First-principles data

DFT-r2SCAN gives disilicon dinitride oxide [Imm2, no. 44] a volume per atom of 12.0 A^3/atom. When Si2N2O (Cmc21) is measured, the volume is 11.76 Å³/atom (diffraction). vdW-DF-C09 gives Ge5SnN8 [Pm] a volume per atom of 13.1 A^3/atom. DFT (LDA) predicts that Hg3S2Se [P3m1, no. 156] (remark: doubtful) has a volume per atom of 25.8 A^3/atom. PET-OMAD-S (machine-learned potential) gives La2CdGe (lanthanum cadmium germanide) [Amm2, no. 38] a volume per atom of 28.3 A^3/atom.